Calculations on GeTeSe in Pna2$_{1}$, #33 with r2SCAN+rVV10 yield a volume of 30 Å³ per atom.
With r²SCAN, we obtain for YNi3Cu2 in P6/mmm a volume of 14 Å³ per atom.
With r2SCAN+rVV10, we obtain for Rb$_{4}$Zr$_{5}$O$_{12}$ in R-3, #148 a volume of 16 Å³ per atom.
With r²SCAN, we obtain for TiSi$_{2}$O$_{6}$ in P-1, #2 a volume of 13 Å³ per atom.
With r²SCAN, we obtain for FeNi$_{15}$Cu$_{4}$ in P4/n, #85 a volume of 11 Å³ per atom.
Calculations on cubic spinel zinc indate with r²SCAN yield a volume of 13 Å³ per atom.
Calculations on orthorhombic silver indium sulfide with r2SCAN+rVV10 yield a volume of 24 Å³ per atom. Experimentally, AgInS2 (Pna21) has a volume of 24.22 Å³/atom (diffraction).
With r²SCAN, we obtain for Cs$_{3}$BiV$_{2}$O$_{8}$ in P-3m1, #164 a volume of 20 Å³ per atom.